{"formula": "MgSiSe3", "sg": "#15", "xc": "r²SCAN", "volume [Å³ per atom]": 24}
{"formula": "C22H12S4", "sg": "#2", "case": "at 2 GPa", "xc": "r²SCAN+D3(BJ)", "remark": "doubtful: the cell isn't fully relaxed", "volume [Å³ per atom]": 10, "experiment": "C22H12S4 (P-1) at ambient pressure: volume 10.92 Å³/atom (93 K, diffraction)"}
{"formula": "Co3Zn", "sg": "Imm2", "xc": "GGA-PBEsol", "volume [Å³ per atom]": 11}
{"formula": "Sc4In2GaN7", "sg": "#107", "case": "+2.4% uniaxial strain along [001]", "xc": "GGA-PBEsol", "volume [Å³ per atom]": 12}
{"formula": "YScN2", "sg": "#5", "xc": "PET-MAD-S 1.6 (machine-learned potential)", "volume [Å³ per atom]": 13}
{"formula": "Sn4Hg4Te3Se5", "sg": "#35", "xc": "rev-vdW-DF2", "volume [Å³ per atom]": 30}
{"formula": "Cu2ZnSnS4", "sg": "C2", "xc": "r²SCAN", "volume [Å³ per atom]": 20, "experiment": "Cu2ZnSnS4 (I-4): volume 20.02 Å³/atom (293 K, diffraction)"}
{"formula": "AuSi4Sb2", "sg": "#12", "case": "+2% biaxial strain in the (001) plane", "xc": "PET-OMAD-S (machine-learned potential)", "volume [Å³ per atom]": 21}
{"formula": "AuSbO2", "sg": "C2/m", "xc": "GGA-PBEsol", "volume [Å³ per atom]": 17}
{"formula": "FeGaAl", "sg": "#107", "xc": "PET-OMat-S (machine-learned potential)", "volume [Å³ per atom]": 13}
{"formula": "BeCuGaSe3", "sg": "Cc", "case": "+0.5% biaxial strain in the (001) plane", "xc": "r²SCAN", "volume [Å³ per atom]": 20}
{"formula": "SrAg4", "sg": "I4/mmm", "case": "-1.6% biaxial strain in the (100) plane", "xc": "AM05", "volume [Å³ per atom]": 23}